DFT results

BaO8OsSr2 (P2/m) by r²SCAN → calculated VBM–CBM gap 0.39 eV
BaCa2UN4 (Fmm2) by HSE06 → calculated VBM–CBM gap 2.24 eV
AlI2Cl5 (Pmn21) by HSE06 → calculated VBM–CBM gap 2.59 eV
CdGeK2S4 (I-42m) by TASK → calculated VBM–CBM gap 3.67 eV
Ca5O6Zn (C2/m) by HSE06 → calculated VBM–CBM gap 5.15 eV
GaO6TaTi (P4_2nm) by r2SCANh → calculated VBM–CBM gap 3.26 eV
B2MoV (Amm2) by r²SCAN → calculated VBM–CBM gap 0.00 eV
COTm2 (C2/c) by HSE06 (remark: 4f levels left out) → calculated VBM–CBM gap 0.13 eV
cubic pyrochlore Ge2O7Y2 by an optimally tuned hybrid with spin-orbit coupling → calculated VBM–CBM gap 5.98 eV
BeMgSe2 (I-42d) by evGW0 → calculated VBM–CBM gap 4.69 eV
CsMgS3Sc (Cmcm) by HSE06 → calculated VBM–CBM gap 3.31 eV
Co3Ge5Tb2 (Ibam) by PBEsol (remark: 4f levels left out) → calculated VBM–CBM gap 0.00 eV
SbAs2S4 (P1) by r2SCAN+rVV10 → calculated VBM–CBM gap 1.23 eV
As4Ga4HgSe (R3m) by HSE06+D3 → calculated VBM–CBM gap 1.14 eV
CaZnSiO4·H2O (Cc) by HSE06 → calculated VBM–CBM gap 5.66 eV
HfSnO4 (P2/c) by r2SCANh → calculated VBM–CBM gap 5.12 eV
O4TaZr (P2_1/c) by HSE06 → calculated VBM–CBM gap 0.76 eV
Cs2Se3Zr (Cmcm) by HSE06 → calculated VBM–CBM gap 2.21 eV
CdMg2S3 (Cc) by HSE06 → calculated VBM–CBM gap 3.63 eV
BaHfN2 (P4/nmm) by G0W0 with spin-orbit coupling → calculated VBM–CBM gap 2.42 eV [experiment: band gap = 2.17 eV (polycrystal, optical absorption edge)]
Li2Ti4O9 (P-3c1) by HSE06 → calculated VBM–CBM gap 4.68 eV
PbBiVO5 (C2/m) by HSE06 → calculated VBM–CBM gap 3.70 eV
CdSe (P6_3mc) by an optimally tuned hybrid with spin-orbit coupling → calculated VBM–CBM gap 1.92 eV [experiment: CdSe (phase not stated): band gap = 1.74 eV (bulk, direct)]
In2Te2S (Cc) by r2SCAN+rVV10 → calculated VBM–CBM gap 1.54 eV